{"formula": "tetragonal As2Ba5F10Mn3", "sg": "P4mm", "xc": "r2SCAN+U", "largest atomic moment [μB]": 4.27, "magnetisation [T]": 0.15, "lead of parallel spins over the best other order [meV per magnetic atom]": -1537}
{"formula": "orthorhombic Ag2CdGeS3Se", "sg": "Pmn21", "xc": "hybrid DFT (HSE06)", "calculated least direct gap [eV]": 1.49}
{"formula": "cubic F24Fe8K3", "sg": "Pm-3m", "xc": "r2SCAN+U+rVV10", "magnetic moment [μB per atom]": 0.09}
{"formula": "rhombohedral AlB2GaO6", "sg": "R-3", "xc": "hybrid DFT (HSE06)", "magnetic moment [μB per atom]": 0.00}
{"formula": "tetragonal F4NiTl", "sg": "I41/a", "xc": "r2SCAN+U", "density [g/cm³]": 5.46, "energy above competing phases [meV/atom]": 320}
{"formula": "hexagonal B6CaNp2", "sg": "P6/mmm", "xc": "DFT (r2SCAN)", "volume [Å³ per atom]": 12.0}
{"formula": "Ruddlesden-Popper Sr2TiO4", "sg": "I4/mmm", "case": "pH: 7", "xc": "a Pourbaix diagram (r2SCAN+rVV10, with tabulated energies of ions and oxides)", "driving force to decompose in water at pH 7 and 1.23 V [eV per atom]": 0.34, "share of its atoms other than O and H that dissolve or leave as gas at pH 7 and 1.23 V [%]": 67, "volume of the solids with oxygen that it turns into at pH 7 and 1.23 V, over its own": 0.3}
{"formula": "GdRh2S", "sg": "P4mm", "xc": "DFT (r2SCAN)", "magnetic moment [μB per atom]": 1.77}